Simulation summary

Calculations on Br6K2Pt (space group P4/mnc) with r2SCAN+rVV10 yield a V/N of 29.5 Å3/atom. When Br6K2Pt (Fm-3m) is measured, the volume is 30.80 Å³/atom (diffraction). With r2SCAN+rVV10, we obtain for Ca2PCl (space group Fd-3m) a V/N of 25.1 Å3/atom. Calculations on descloizite (HO5PbVZn) with r2SCAN meta-GGA yield a V/N of 12.0 Å3/atom. With r2SCAN meta-GGA, we obtain for Bi2O6Zn (space group P-31m) a V/N of 12.8 Å3/atom. With r2SCAN+rVV10, we obtain for m-Li2O3Zr a V/N of 10.0 Å3/atom. With r2SCAN+rVV10, we obtain for B2HgO6Pb (space group R-3) a V/N of 11.6 Å3/atom. With r2SCAN+rVV10, we obtain for HfSiTe (space group P4/nmm) a V/N of 22.1 Å3/atom. Measurements on it find a volume of 21.84 Å³/atom (diffraction). Calculations on Pt2SbSn (space group Pmmn) with r2SCAN meta-GGA yield a V/N of 20.6 Å3/atom.